Calculations on villiaumite (NaF) with B3LYP yield a theoretical smallest valence-to-conduction band separation at the same k-point of 8.65 eV. As measured, NaF (Fm-3m) has a band gap of 11.5 eV (approximate value).
Calculations on NaCl-type CaSe with LAK yield a theoretical smallest valence-to-conduction band separation at the same k-point of 3.70 eV. Measurements on it find a smallest direct gap of 4.9 eV (NaCl type, single crystal, 2 K, direct gap at X point).
Calculations on rutile NiF2 (space group P42/mnm) with r2SCAN+D3 yield a theoretical smallest valence-to-conduction band separation at the same k-point of 3.10 eV. As measured, it has a band gap of 9.0 eV.
Calculations on BaV2O5(SeO3) (space group Pnma) (on the r2SCAN structure) with DD-RSH-CAM with spin-orbit coupling yield a theoretical smallest valence-to-conduction band separation at the same k-point of 4.73 eV. In experiments on BaV2O5(SeO3) (Pnma), the band gap is 2.13 eV (powder, UV-vis diffuse reflectance).
Calculations on cubic Y₂O₃ (geometry: r2SCAN) with DD-RSH-CAM with spin-orbit coupling yield a theoretical smallest valence-to-conduction band separation at the same k-point of 7.08 eV. Experiment gives Y2O3 (Ia-3) a band gap of 5.6 eV (approximate).
With LC-ωPBE, we obtain for Y3Ga5O12 (space group Ia-3d) (on the r2SCAN structure) a theoretical smallest valence-to-conduction band separation at the same k-point of 10.82 eV. As measured, it has an optical gap of 5.93 eV (8 K, host exciton peak).
Calculations on spinel Sn3N4 (space group Fd-3m) (on the r2SCAN structure) with B3LYP yield a theoretical smallest valence-to-conduction band separation at the same k-point of 1.93 eV. When Sn3N4 (Fd-3m) is measured, the band gap is 1.6 eV (γ, spinel, direct, approximate).
With CAM-B3LYP, we obtain for tetragonal Zn₃P₂ (geometry: r2SCAN) a theoretical smallest valence-to-conduction band separation at the same k-point of 3.48 eV. Experimentally, Zn3P2 (P42/nmc) has a band gap of 1.5 eV (300 K, direct).
Calculations on pyrite-type ZnS₂ (geometry: r2SCAN) with DD-r2SCANH with spin-orbit coupling yield a theoretical smallest valence-to-conduction band separation at the same k-point of 2.93 eV.
Calculations on weissbergite (TlSbS2) (space group P-1) (on the r2SCAN+rVV10 structure) with G0W0@r2SCAN, plus r2SCAN's shift by spin-orbit coupling yield a theoretical smallest valence-to-conduction band separation at the same k-point of 2.11 eV. As measured, TlSbS2 (P-1) has a smallest direct gap of 1.69 eV (300 K, reflectivity).
Calculations on B1 RbCl with PBE0 yield a theoretical smallest valence-to-conduction band separation at the same k-point of 6.93 eV. In the lab, it shows a band gap of 8.2 eV (rocksalt, 80 K, direct, Γ15(3/2)-Γ1 interband threshold, optical absorption).
With HSE06, corrected for spin-orbit coupling, we obtain for cubic SnCsCl₃ a theoretical smallest valence-to-conduction band separation at the same k-point of 1.07 eV. In the lab, it shows a band gap of 2.83 eV (cubic perovskite, powder, 300 K, UV-visible diffuse reflectance).
With CAM-B3LYP, we obtain for wurtzite-derived Zn₂PN₃ (geometry: r2SCAN) a theoretical smallest valence-to-conduction band separation at the same k-point of 8.22 eV.
With HSE06 hybrid DFT, we obtain for monoclinic LaSbS₂Br₂ (space group P2₁/c) a theoretical smallest valence-to-conduction band separation at the same k-point of 3.20 eV.
With r2SCANh, we obtain for OsSe2 (space group Pa-3) a theoretical smallest valence-to-conduction band separation at the same k-point of 0.81 eV.
Calculations on Mg2GeSe4 (space group Pnma) (on the r2SCAN structure) with HSE06 hybrid DFT yield a theoretical smallest valence-to-conduction band separation at the same k-point of 2.57 eV. Measurements on it find a band gap of 2.02 eV (orthorhombic, single crystal).
Calculations on orthorhombic In₂La₂BaS₇ (space group Pbam) with DFT (PBEsol) yield a theoretical smallest valence-to-conduction band separation at the same k-point of 1.14 eV.
Calculations on orthorhombic GeS₂ with r2SCAN+D3 yield a theoretical smallest valence-to-conduction band separation at the same k-point of 2.86 eV.
With HSEsol, we obtain for Ca5(BO3)3F (space group Cm) a theoretical smallest valence-to-conduction band separation at the same k-point of 5.99 eV.
Calculations on orthorhombic SnCd₂O₄ (geometry: r2SCAN) with LC-ωPBE yield a theoretical smallest valence-to-conduction band separation at the same k-point of 7.36 eV.
With HSE06 hybrid DFT, we obtain for α-Fe₂O₃ (space group R-3c) a theoretical smallest valence-to-conduction band separation at the same k-point of 3.44 eV. When it is measured, the smallest direct gap is 2.58 eV (corundum, photoelectrochemical spectral response).
Calculations on monoclinic Nb₃Se₅Cl₇ (space group P2₁/m) with DFT-LDA yield a theoretical smallest valence-to-conduction band separation at the same k-point of 0.79 eV. Experimentally, Nb3Se5Cl7 (P21/m) has a band gap of 1.49 eV (monoclinic, 300 K).
Calculations on monoclinic Cu₂O₅S (space group C2/m) with HSEsol yield a theoretical smallest valence-to-conduction band separation at the same k-point of 3.38 eV.
Calculations on hexagonal perovskite Ta₄Ba₅O₁₅ with HSE06+D3 yield a theoretical smallest valence-to-conduction band separation at the same k-point of 4.61 eV.